Calculated properties

compound; symmetry; case; experiment; functional; result
OS3Zn4; P-43m; temperature: 300, carriers: holes, doping: 19; -; r²SCAN; "hole mobility μh at room temperature along the second-highest-mobility axis (AMSET) 25 cm² V⁻¹ s⁻¹; relative contribution of polar optical phonons to hole scattering in the pure crystal at room temperature 85 %; polar optical phonon scattering rate of holes in the pure crystal at room temperature 62.6 per ps; μp from AMSET at room temperature and 10¹⁹ holes/cm³ 20 cm² V⁻¹ s⁻¹; AMSET electrical conductivity at room temperature for a hole concentration of 10¹⁹ cm⁻³ 33 S/cm; p-type PF_max (AMSET, best axis, 300 K) 29.3 μW/(cm K²)"
Al2As4Ca3; C2/c; -; -; r2SCAN+rVV10; total magnetic moment per atom 0.0 μ_B/atom
Na4ZnP2; R-3m; -; -; HSE06; theoretical Eg^dir 1.76 eV
CaSc3AsSe3; Pm-3m; -; -; PBEsol; "shear modulus 52 GPa; Young's modulus of elasticity 128 GPa"
Ca4O9Ta2(0001) slab; P-3c1; -; -; r²SCAN; E_surf 0.9 J m-2
μ-Fe7Ta6; -; -; -; r2SCAN+rVV10, from the Fermi surface; ⟨ħω_p⟩ 2.19 eV
Cr2TiTe4; C2/m; -; -; PBEsol; "mean spin polarization of the phonon-limited electrical conductivity 31 %; phonon-limited current spin polarization P, maximized over direction 53 %; magnitude of the mean phonon-limited current spin polarization 31 %; minimum eigenvalue of the electron-phonon resistivity tensor ρe-ph at room temperature 81.13 μΩ cm"
Ga2La4Sn5; C2/m; -; -; r²SCAN; total magnetic moment per atom 0.0 μ_B/atom
Ba3In2O5F2; I4/mmm; -; -; HSE06; ΔEf -2.6 eV atom⁻¹
AuHgLu2; Fm-3m; -; -; r²SCAN; "bandwidth of hyperbolic dispersion 0.00 eV; chroma 2.4; L* value 73; a* value 1; yellowness (b*) 2; lowest plasma energy ħω_p over all polarisations 5.87 eV"
AgInSSe; I212121; temperature: 300, mass of: S, mass: 79.0; -; Boltzmann equation in the hybrid HSE06, with S's mass set to 79; "relative coherence contribution to the lattice thermal conductivity at room temperature (BTE, HSE06, mass of one element modified) 8.59 %; four-phonon scattering fraction for heat-carrying phonons at room temperature (BTE, HSE06, one element's mass changed) 28.9 %; median mean free path for heat conduction at room temperature from the phonon Boltzmann equation with HSE06 and a modified mass for one element 57.6 nm; a-axis lattice thermal conductivity at room temperature (BTE, HSE06, atomic mass of one element modified) 1.05 W/(m·K); HSE06 phonon thermal conductivity in the b direction at room temperature from Boltzmann transport theory with one element's mass artificially altered 1.38 W/(m·K); κ_lat,c (300 K, BTE, HSE06, mass substitution on one element) 1.42 W/(m·K)"
Cu2S4SiZn; Pmn21; temperature: 300, bands: hse06, doping: 19; -; Boltzmann transport at a constant relaxation time (r2SCAN's bands fitted to HSE06's, with spin-orbit coupling); "thermoelectric power from the band structure alone for 10¹⁹ electrons/cm³ at room temperature -146 uV/K; electron inertial (conductivity) effective mass at room temperature for n = 10¹⁹ cm⁻³ 0.28 m₀; Nv*K* (n-type, 10¹⁹ cm⁻³, 300 K) 0.9; maximum n-type power factor at room temperature (τ = 10 fs) 2.1 μW/(cm K²); peak thermoelectric power factor (PF) for electrons along the most favorable axis at room temperature with a constant relaxation time of 10 fs 3.1 μW/(cm K²); n-type power factor anisotropy at room temperature (best-axis peak over worst-axis value at the same doping) 2.1"
KNaSO4; P3m1; -; volume = 13.96 Å³/atom (diffraction); r2SCAN+rVV10; V/N 13 Å³/atom
Mn3Pd7; C2/m; (20-1) surface; -; r2SCAN+rVV10; vacuum work function 4.7 eV
Si3Tc5; I4/mcm; -; -; r²SCAN; "shear modulus 112 GPa; Young's modulus of elasticity 297 GPa"
chalcopyrite CuSe2Tl; -; -; -; r2SCAN+rVV10; total magnetic moment per atom 0.0 μ_B/atom
TaNb12Al3; Pmmm; -; -; r²SCAN; "volumetric mass density 8.10 g/cm³; energy relative to the most stable decomposition products 7 meV atom⁻¹; atomisation energy per atom 6.19 eV atom⁻¹; DOS(EF) 1.08 per eV per atom"
NOTi3; R3c; -; -; a learned potential, harmonic, on a structure that the potential relaxed and DFT didn't; "MLIP-predicted lowest ω_opt(Γ) (< 0 if imaginary) 211 cm-1; maximum phonon frequency at Γ from a machine-learned interatomic potential (no NAC) 614 cm-1; MLIP-predicted frequency of the softest cell-doubling mode (negative for an unstable mode) 161 cm-1; largest imaginary phonon frequency from a machine-learning potential (given as negative, 0 if none) 0 cm-1; maximum phonon frequency (machine-learning potential) 621 cm-1; mean phonon frequency ⟨ω⟩ (MLIP) 370 cm-1"
Au2La3N; Cmcm; -; -; r2SCAN+rVV10; "ratio of the second-largest to the largest principal plasma energy 0.95; flat-surface solar absorptance 47 %; visible light transmission (VLT) at 10 nm film thickness 51 %; localized surface plasmon resonance quality factor −ε1/ε2 at 633 nm 0.44; reflectance at 633 nm 53 %; polarization-dependent reflectance difference (633 nm) 11 points"
Al5Mn3; P4/mmm; -; -; r²SCAN; ΔEf -0.2 eV atom⁻¹
cubic Lu2O3; -; gap: G0W0; -; r2SCAN with the gap of G0W0@r2SCAN, with independent particles; "max. principal optical refractive index extrapolated to zero photon energy 1.90; WDD single-effective-oscillator energy Eo 11.5 eV"
Al3GaN4; Pm; -; Al3GaN4 (alloy, P63mc): band gap = 5.2 eV (film, doped, 295 K, photoluminescence); DD-r2SCANH with spin-orbit coupling; theoretical band gap Eg 5.8 eV
antiperovskite La3AlN; Pm-3m; -; -; r²SCAN; "electrical resistivity of a square nanowire 8 nm wide at room temperature (r2SCAN, with any SOC correction) 56.9 μΩ cm; Drude relaxation time at room temperature (r2SCAN, with any spin-orbit correction) 11.5 fs; phonon-limited resistivity at 77 K from the Ziman formula (r2SCAN, including any spin-orbit correction) 6.93 μΩ cm; plasma energy ħω_p calculated with r2SCAN, including any SOC shift 3.27 eV; r2SCAN phonon-limited temperature coefficient of resistivity α at room temperature with any correction for spin-orbit coupling 0.362 % per K; r2SCAN electrical resistivity anisotropy ratio (max/min, including any SOC correction) 1.00"
NbCu2; P6/mmm; -; -; r²SCAN; "volumetric mass density 9.02 g/cm³; energy relative to the most stable decomposition products -19 meV atom⁻¹; atomisation energy per atom 4.75 eV atom⁻¹; DOS(EF) 0.25 per eV per atom"
Mg5SSe4; Immm; -; -; AMSET (on r2SCAN's bands); "electron mobility in the photodiode 74.8 cm² V⁻¹ s⁻¹; photodiode hole mobility μh 18.1 cm² V⁻¹ s⁻¹"
Zr3GeO; Cmcm; -; -; r²SCAN; theoretical band gap Eg 0.0 eV
Fe9O10; P-1; gap: HSE06, wavelength: 589, thickness: 500; -; an independent-particle absorption spectrum (r2SCAN+U, shifted to HSE06's gap); "theoretical absorption onset relative to the band gap 0.11 eV; refractive index at 589 nm 2.25; optical birefringence at 589 nm 0.622"
chalcopyrite As2BeSn; -; -; -; HSE06 with spin-orbit coupling where it matters, over all directions; conduction-band effective mass 0.32 m₀
ottemannite S3Sn2; -; -; -; Boltzmann equation in r2SCAN+rVV10; "wave-like tunneling fraction of the lattice thermal conductivity at room temperature from the Boltzmann transport equation with r2SCAN 7.77 %; lattice thermal conductivity anisotropy ratio κ_max/κ_min at room temperature (BTE, r2SCAN) 5.83; smallest eigenvalue of the κL tensor at room temperature (r2SCAN-BTE) 0.77 W/(m·K); average phonon linewidth-to-frequency ratio at room temperature from the Boltzmann transport equation with r2SCAN 2.36 %; average κL at room temperature (BTE, r2SCAN) 2.09 W/(m·K)"
AgAs2Ga3Se2; P-4m2; temperature: 300; -; Boltzmann equation in the hybrid HSE06; "HSE06-BTE ⟨κl⟩ at room temperature 3.19 W/(m·K); κL along the lowest-κ direction at room temperature (HSE06, BTE) 1.59 W/(m·K); anisotropy factor κ_lat(max)/κ_lat(min) at room temperature from the BTE with the HSE06 hybrid functional 2.51; avg. phonon linewidth/frequency (300 K, BTE, HSE06) 2.39 %; proportion of lattice thermal conductivity due to interband phonon tunnelling at room temperature (Boltzmann transport, HSE06) 3.29 %"
Co2FeGa; Fm-3m; -; -; r²SCAN; "spectral width of the transparent region above the lowest plasmon frequency 0.00 eV; bandwidth of hyperbolic dispersion 0.00 eV; chroma 15; L* value 86; a* value -10; yellowness (b*) 12"
CSb3Zr5(0001) slab; P63/mcm; -; -; r²SCAN; E_surf 1.3 J m-2